At the r2SCAN+rVV10 shifted to the HSE06 gap level, rhombohedral SrCaAg2Br6 (R3, No. 146) shows a refractive index at long wavelengths of 1.89, an electronic permittivity of 3.57, a refractive index at 589 nm of 1.94, a birefringence at long wavelengths of 0.003, a birefringence at 589 nm of 0.005 and a Abbe number of 28. According to DFT (r2SCAN), orthorhombic Sc3Cu4Si4 (Immm, No. 71) has a shear modulus of 89.2 GPa, a Young's modulus of 217 GPa, a Poisson ratio of 0.22, a density of 5.08 g/cm³, a hydrostatic bulk modulus of 129 GPa and a universal anisotropy index of 0.07. At the DFT (r2SCAN) level, orthorhombic YRhSn2 (Cmcm, No. 63) shows a formation energy of -0.77 eV/atom. At the DFT (r2SCAN) level, orthorhombic Hf2NbVGe2 (Immm, No. 71) shows a permittivity at 633 nm (ε1) of -0.57 and a permittivity at 633 nm (ε2) of 23. According to DFT (r2SCAN), tetragonal NbIrAuZn (P4mm, No. 99) has a resistivity times mean free path along worst axis of 19.0 ×10⁻¹⁶ Ω m². At the r2SCAN+rVV10 level, trigonal RbLiPtBr6 (P312, No. 149) shows an electrons per atom (filled shells, Rb 4p) of 6.0, a band centre from the valence band top (filled shells, Rb 4p) of -9.51 eV, an electrons per atom (filled shells, Pt 5d) of 8.2, a band centre from the valence band top (filled shells, Pt 5d) of -3.33 eV, an electrons per atom (filled shells, Br 4p) of 5.4 and a band centre from the valence band top (filled shells, Br 4p) of -1.51 eV. At the r2SCAN + SOC level, triclinic C12H12CdI2N6 (P-1, No. 2) shows a valence spin splitting of 0.00 meV, a valence spin splitting coefficient α of 0.00 eV Å, a conduction spin splitting of 0.00 meV and a conduction spin splitting coefficient α of 0.00 eV Å. According to r2SCAN+rVV10, La2Ga2Te (R-3m) (remark: metallic, and in good metals electrons carry most of the heat) has a bulk over shear modulus of 1.43, a longitudinal sound speed of 4.36 km/s, a transverse sound speed of 2.63 km/s, a mean sound speed of 2.90 km/s, a Debye temperature of 286 K and a minimum lattice thermal conductivity of 0.58 W/(m K). Measurements on Zn3P2S8 (P-4n2) find a band gap of 3.12 eV (optical). At the hybrid DFT (HSE06) level, trigonal Zn3P2S8 (P-3m1, No. 164) shows a calculated least direct gap of 2.98 eV and a calculated band gap with spin-orbit coupling of 2.95 eV. At the r2SCAN+U+rVV10 level, monoclinic FrV2Cl8 (C2/m, No. 12) shows a mean Bader basin volume (Fr) of 43.0 Å³, a mean Bader basin volume (V) of 10.2 Å³ and a mean Bader basin volume (Cl) of 33.8 Å³. At the DFT (r2SCAN) level, tetragonal La2Cu4Zn3Al (P-4m2, No. 115) shows a quadrupole coupling size (Al) of 2.16 MHz and a highest NQR line (Al) of 0.648 MHz. At the DFT (r2SCAN) level, rhombohedral Fe3Ir (R-3m, No. 166) shows a mean Bader basin volume (Fe) of 11.1 Å³ and a mean Bader basin volume (Ir) of 17.9 Å³. At the DFT (r2SCAN) level, tetragonal MnPd3Pt12 (P4/mmm, No. 123) shows a states at the Fermi level per eV per atom of its element (Mn 3d) of 0.19, a states at the Fermi level per eV per atom of its element (Pd 4d) of 1.47 and a states at the Fermi level per eV per atom of its element (Pt 5d) of 1.33. At the DFT (r2SCAN) level, orthorhombic LaTa4Ge2 (Cmmm, No. 65) shows a bulk modulus of 139 GPa. According to DFT (r2SCAN), rhombohedral Mg12IrIn6 (R-3, No. 148) has a states at the Fermi level of 0.31 per eV per atom. According to r2SCAN+rVV10, Rb2EuI4 (Pbam) has a mean electron effective mass of 0.53 m_e.